Co6AlAgCu6 [#6]
functional: GGA-PBEsol
mean separation ⟨d⟩ between silver and its 12 closest neighbors: 2.625 Å
mean separation ⟨d⟩ between aluminum and its 12 closest neighbors: 2.613 Å

VGa2Al8 [#2], zinc-for-gallium substitution, 1-in-6 replacement
functional: HSE
DOS within ~0.4 eV of E_F: 0.322 states/eV per atom

Ge2Te3 [#162], sheet, layer count 4
functional: r2SCAN+SOC
electron work function: 5.03 eV

La4Pt [I4/m], Ag substituting for Pt, 1 in 5
functional: r²SCAN
substitution energy E_sub: 1.80 eV

Hf2Zr5MoC4N4 [#8], two solute atoms far from each other
functional: r²SCAN
remark: doubtful: the reference from which the result counts may be unsound
E_int of the pair (< 0 for attraction): 0.580 eV

Cd5ZnSe6 [#1], indium-for-cadmium substitution (site 1 of 5), 1-in-10 replacement
functional: r²SCAN
calculated largest spacing between adjacent energy levels near the Fermi level: 0.892 eV
calculated HOMO-LUMO energy gap ΔE_HL: 0.000 eV

K2YSbSe4 [#10]
functional: HSE
remark: doubtful: the cell's symmetry or starting geometry may have kept it from a lower structure
calculated largest spacing between adjacent energy levels near the Fermi level: 1.991 eV
calculated HOMO-LUMO energy gap ΔE_HL: 1.991 eV

BaZrF6 [#67], (1 1 0) facet, film thickness 15.8 Å
functional: HSE
average nearest-neighbor distance: 2.137 Å
slab thickness between the outermost nuclei: 15.09 Å
minimum nearest-neighbour distance: 2.009 Å

MgHfNi2Bi2 [#43], neutral hafnium on the bismuth site, 24-site supercell, all Δμ = 0 relative to the elemental phases
functional: HSE
remark: doubtful: it includes the strain energy of another functional's geometry
formation energy E_f: 2.38 eV

SnGeSi4 [#156], arsenic-for-tin substitution (next to 1 Ge and 3 Si), 1-in-6 replacement
functional: r²SCAN
substitution energy E_sub: 0.06 eV

V2NbWTe8 [#25]
functional: rVV10
DOS within ~0.4 eV of E_F: 0.547 states/eV per atom
near-E_F spin polarization: -5.80 %
largest on-site spin moment: 1.032 Bohr magnetons

CaPdPtGe2 [#119], (1 0 0) facet, film thickness 6.4 Å
functional: r²SCAN
average nearest-neighbor distance: 2.572 Å
slab thickness between the outermost nuclei: 4.806 Å
minimum nearest-neighbour distance: 2.401 Å

SrCa3Pd2Ni2As8 [#8]
functional: MACE-MPA-0 (machine-learned potential)
G_VRH: 20.59 GPa
Young's modulus (Voigt–Reuss–Hill average): 56.15 GPa
highest Γ-point phonon frequency of the simulation cell: 209.3 cm⁻¹
mixing enthalpy with respect to Amm2 Sr2PdNiAs4 and Amm2 Ca2PdNiAs4: 4.181 meV/atom
polycrystalline Poisson's ratio ν (Hill average): 0.363
aggregate compressional wave velocity V_P: 4.075 km s⁻¹

Mo2S3Te [#10], sheet, 1-layer
functional: SCAN+rVV10
remark: doubtful
electron affinity (EA): 4.62 eV

Ta3Cr [#123], (1 1 0) facet, film thickness 4.5 Å
functional: DFT-LDA
remark: doubtful: it includes the strain energy of another functional's geometry
surface energy γ: 3.00 J m⁻²

Pt9AlSn2 [#123]
functional: DFT-LDA
DOS within ~0.4 eV of E_F: 0.411 states/eV per atom

Pd2B [#58], (0 1 0) facet, film thickness 12.7 Å
functional: r²SCAN
electron work function: 4.49 eV

CsBF4 [#62], radium-for-cesium substitution, 1-in-4 replacement
functional: HSE
remark: doubtful: it includes the strain energy of another functional's geometry
substitution energy E_sub: 1.62 eV

YScIn2N4 [#99], (1 1 0) facet, film thickness 11.7 Å
functional: MS0
ionization energy: 3.83 eV

AgAlTeSe [I212121]
functional: DFT-LDA
mixing enthalpy with respect to P-4m2 AgAlSe2 and P-4m2 AgAlTe2: 8.093 meV/atom

In4N3As [P3m1], neutral N vacancy (site 1 of 3), 32-atom cell, from the pure elements
functional: optB88-vdW
remark: doubtful: it includes the strain energy of another functional's geometry
formation energy E_f: 1.36 eV

rock-salt SrS [#225], (1 1 0) facet, film thickness 6.3 Å
functional: MS2
ionization energy: 3.84 eV

Os2B3 [#194], molybdenum-for-osmium substitution, 1-in-16 replacement
functional: r²SCAN
lattice parameter along the a axis: 2.920 Å
c-axis lattice parameter: 12.96 Å
average nearest-neighbor distance at the 7-coordinate dopant site: 2.212 Å
ΔV/V (per-atom volumes): 0.023 %

beta-MgMoO4
functional: DD-RSH-CAM
calculated largest spacing between adjacent energy levels near the Fermi level: 7.480 eV
calculated HOMO-LUMO energy gap ΔE_HL: 7.480 eV
measured: band gap = 4.97 eV (single crystal, optical absorption edge)